Zn2Mg2SSeTe2 [P4mm, tetragonal] was studied in rev-vdW-DF2, where its volume equals 22.1 Å³ per atom.

PbFCl-type BaFI (under uniaxial strain of +1.6% in the [100] direction) was studied in DFT-PBEsol, where its volume equals 27.8 Å³ per atom. In the lab, unstrained BaFI (P4/nmm) shows a volume of 28.74 Å³/atom (diffraction).